[DFT-LDA] BaCuSn (P-6m2), Ag substituting for Cu, 1 in 8: density of states within about 0.4 eV of the Fermi level = 0.744 states/eV per atom
[GGA-PBEsol] monoclinic Cu₄Ag₃ (0 1 0) (Cm), 5.5 Å thick layer: work function = 4.4 eV
[GGA-PBEsol] KNaCu2Te2 (P-3m1), Bi substituting for Te, 1 in 8 (remark: doubtful): net spin moment of the cell = 0.380 μB, largest spin moment on one atom = 0.058 μB
[rev-vdW-DF2] Mg2ZnN2 (C2/m), (100) surface, 13.9 Å film: electron affinity = 3.8 eV
[optB86b-vdW] chalcopyrite CdGeAs₂ (I4̄2d), Be on the Cd site, 1 out of 8 (remark: doubtful: it includes the strain energy of another functional's geometry): substitution energy = 0.1 eV
[r²SCAN] tetragonal Pd₂ZrSr (P4/mmm): calculated band gap = 0.0 eV
[vdW-DF2] ZrNbN2 (P63mc): density of states within about 0.4 eV of the Fermi level = 0.446 states/eV per atom
[GGA-PBEsol] tetragonal Cu₂CaGeS₄ (1 0 0) (I4̄2m), 11.6 Å thick layer: surface energy = 0.7 J/m2
[r2SCAN+SOC] orthorhombic Ti₄GeN₂ (Cmcm): density of states within about 0.4 eV of the Fermi level = 0.475 states/eV per atom
[HSE] monoclinic SnPd₅ (C2/m) (remark: doubtful: it includes the strain energy of another functional's geometry): formation energy = -0.5 eV/atom
[TM] monoclinic ordered Ta₃.₅Nb₀.₅N₃ (C2/m) (remark: doubtful: it includes the strain energy of another functional's geometry): formation energy = -1.0 eV/atom
[HSE] GdNbO4 (C2/c), H substituting for O (4-fold site), 3.12% H: calculated widest gap near the Fermi level = 3.393 eV, calculated gap between filled and empty levels = 1.758 eV, net spin moment of the cell = 55 μB, largest spin moment on one atom = 6.945 μB; vs experiment: undoped GdNbO4 (monoclinic fergusonite, C2/c): band gap = 4.93 eV (powder, UV-vis diffuse reflectance)
[PET-MAD-S 1.6 (machine-learned potential)] monoclinic SnTi₂ZrSe₈ (P2/m) (remark: doubtful: it includes the strain energy of another functional's geometry): formation energy = -1.1 eV/atom
[vdW-DF] TiMnSe4 (C2/m): net magnetic moment = 0.5 μB/atom
[GGA-PBEsol] monoclinic PbGe₂Se₂Te (Cm): mean electron effective mass = 0.28 m_e
[LDA+U] MnAuO3 (P21/m), (100) surface, 4.4 Å film (remark: not the ground state): largest spin moment on one atom = 3.769 μB
[r²SCAN] Cs2Sb2Al2O7 (P-3m1), (10-10) surface, 9.9 Å film: surface energy = 1.1 J/m2
[GGA-PBEsol] monoclinic Zn₃NiPt (1 1 0) (C2/c), 8.2 Å thick layer: surface energy = 1.6 J/m2
[HSE] delafossite CuScO₂ (R3̄m), Si on the O site, 1 out of 14: substitution energy = 8.3 eV
[HSE] orthorhombic TaY₃O₇ (Cmcm): calculated widest gap near the Fermi level = 5.203 eV, calculated gap between filled and empty levels = 5.203 eV
[PET-OMAD-S (machine-learned potential)] monoclinic Mo₃Zr₂Si₄ (P2₁/c), neutral vacancy on the Zr sublattice, 36-atom supercell, referenced to the pure elements: formation energy = 3.4 eV
[HSE] tetragonal SnMgN₂ (1 1 0) (I4̄2d), 6.8 Å thick layer: calculated band gap = 1.9 eV; vs experiment: bulk SnMgN2 (alloy, Fm-3m): band gap = 2.3 eV
[HSE] orthorhombic ordered Sn₀.₅Ge₀.₁₂₅Si₀.₃₇₅ (Amm2): calculated widest gap near the Fermi level = 0.546 eV, calculated gap between filled and empty levels = 0.546 eV
[r²SCAN] tetragonal ordered Sn₀.₇₅Ge₀.₂₅Te₀.₁₂₅Se₀.₈₇₅ (I4/mmm): density = 6.011 g/cm³, mean distance to the nearest neighbour = 2.927 Å, lattice constant a = 5.972 Å, lattice constant c = 23.83 Å, mean distance from Te to its 6 nearest neighbours = 3.006 Å, mean distance from Se to its 6 nearest neighbours = 2.981 Å